Simulation summary

[HSE06 hybrid DFT] low cristobalite (SiO₂), (110) in-plane biaxial strain of +1%: cell volume per atom = 15.5 Å³ per atom; vs observed: unstrained SiO2 (P41212): volume 14.27 Å³/atom (296 K, diffraction)
[OFR2] GaAg₃ [#221]: cell volume per atom = 16.4 Å³ per atom
[LAK] SnCo [#194]: cell volume per atom = 17.6 Å³ per atom
[GGA-PBEsol] Al₆GaCuLa₂ [#99]: cell volume per atom = 19.7 Å³ per atom
[PET-MAD-S 1.6 (machine-learned potential)] Cu₂Sn₂AsBiSb₂ [#5]: cell volume per atom = 28.1 Å³ per atom
[HSE12+SOC] scrutinyite (PbO₂): cell volume per atom = 13.3 Å³ per atom; vs observed: volume 13.49 Å³/atom (diffraction)
[r2SCAN meta-GGA] Co₂C [#58], -1.2% strain applied along the [100] axis: cell volume per atom = 8.8 Å³ per atom; vs observed: unstrained Co2C (Pnnm): volume 9.38 Å³/atom (diffraction)
[HISS+SOC] W₂LaSiGeC [#99]: cell volume per atom = 16.4 Å³ per atom